{"formula": "Ag2Au4La", "sg": "I4/mmm", "xc": "r2SCAN", "lattice parameter a [Å]": 7.236, "length of lattice vector c [Å]": 5.406, "ρ [g/cm3]": 13.40, "mean distance to the closest neighbouring atom [Å]": 2.835}
{"formula": "GaAlP2", "sg": "Cm", "xc": "r2SCAN", "ρ [g/cm3]": 3.225, "mean distance to the closest neighbouring atom [Å]": 2.364, "lattice parameter a [Å]": 14.34, "lattice constant b [Å]": 3.856, "length of lattice vector c [Å]": 6.674, "angle between the a and c axes of the conventional cell [deg]": 117.7}
{"formula": "Zn5CdS2Se4", "sg": "P1", "xc": "optB88-vdW", "remark": "doubtful: it includes the strain energy of another functional's geometry", "ΔE_f [eV/atom]": -0.75}
{"formula": "TaLiN2", "sg": "I-42d", "xc": "r2SCAN", "CBM effective mass [m₀]": 0.50}
{"formula": "In3GaP3Sb", "sg": "Pmm2", "xc": "PBEsol", "θ_D^el [K]": 274.6}
{"formula": "Be2Ta", "sg": "P6/mmm", "xc": "HSE06", "volume per atom [Å³/atom]": 11.3}
{"formula": "PtAuCuZn", "sg": "Pmmm", "xc": "PBEsol", "remark": "without LO-TO splitting", "highest-frequency Γ mode without LO–TO splitting [cm⁻¹]": 208}
{"formula": "Zn2SSe", "sg": "I-42d", "case": "+0.5% isotropic strain within the (110) plane", "xc": "HSE06", "volume per atom [Å³/atom]": 21.6}
{"formula": "RuCuCaSi2", "sg": "I-4m2", "xc": "r2SCAN", "volume per atom [Å³/atom]": 16.3}
{"formula": "Mg2PtGaO6", "sg": "R3", "xc": "LDA", "theoretical energy gap [eV]": 0.00}
{"formula": "La2TeSeF2", "sg": "Amm2", "xc": "PBEsol", "theoretical energy gap [eV]": 0.63}
{"formula": "CdAs2", "sg": "I4122", "xc": "M11", "theoretical minimum direct band gap [eV]": 5.720}
{"formula": "Rh", "sg": "P63/mmc", "xc": "LDA", "remark": "doubtful", "Fermi velocity averaged over the Fermi surface [10⁵ m/s]": 4.220}
{"formula": "PtRhWV", "sg": "Pmmm", "xc": "PET-OMat-S (machine-learned potential)", "remark": "without LO-TO splitting", "highest-frequency Γ mode without LO–TO splitting [cm⁻¹]": 227}
{"formula": "Ge2STe3", "sg": "Cm", "case": "+0.8% isotropic strain within the (001) plane", "xc": "rVV10", "remark": "doubtful: a label or description may not fit the structure that was computed", "volume per atom [Å³/atom]": 33.3}
{"formula": "scheelite-type LuVO4", "sg": "I41/a", "case": "at 5 GPa", "measured": "LuVO4 (I41/amd) at ambient pressure: band gap 3.79 eV (normal-incidence reflectance maximum)", "xc": "PBEsol", "theoretical energy gap [eV]": 2.56}